Computed values

We ran r2SCAN on KB4CN3 (space group P-6m2) and found that its average volume per atom is 14 A^3/atom.
When Hf2ZrSn2N2 (space group P6_3/mmc) is calculated with r2SCAN, the average volume per atom is 17 A^3/atom.
When Hf2GeTe2 (space group P-3c1) is calculated with r2SCAN+D4, the average volume per atom is 27 A^3/atom.
When montroseite vanadium(III) oxide hydroxide is calculated with r2SCAN, the average volume per atom is 9 A^3/atom.
When Co2PtGe4As2 (space group P2_1/c) is calculated with r2SCAN, the average volume per atom is 16 A^3/atom.
We ran r2SCAN on SmMgGe (space group P4/nmm) and found that its average volume per atom is 23 A^3/atom.
When Ag3Sn2Si3P6 (space group I-43m) is calculated with r2SCAN+rVV10, the average volume per atom is 20 A^3/atom. Experimentally, it has a volume of 19.60 Å³/atom (diffraction).
When Ni3Sn2Sb (space group P6/mmm) is calculated with r2SCAN, the average volume per atom is 17 A^3/atom.
When Nb2WRe5N12 (space group Amm2) is calculated with r2SCAN, the average volume per atom is 11 A^3/atom.
When MnFe5Ge3 (space group P-31m) is calculated with r2SCAN, the average volume per atom is 13 A^3/atom.
We ran HSE06 on AgAlSiS4 (space group I-4) and found that its average volume per atom is 22 A^3/atom.
We ran r2SCAN on Mg3Zn7F20 (space group Cmmm) and found that its average volume per atom is 11 A^3/atom.
When Ba3SiO (space group R-3c) is calculated with r2SCAN+rVV10, the average volume per atom is 30 A^3/atom.
When TiReB3 (space group Cmcm) is calculated with PBEsol, the average volume per atom is 9 A^3/atom.
We ran r2SCAN on Ba4Bi2O (space group I4mm) and found that its average volume per atom is 38 A^3/atom.
When PbMgIn4Te4I4 (space group P3m1) is calculated with r2SCAN+rVV10, the average volume per atom is 37 A^3/atom.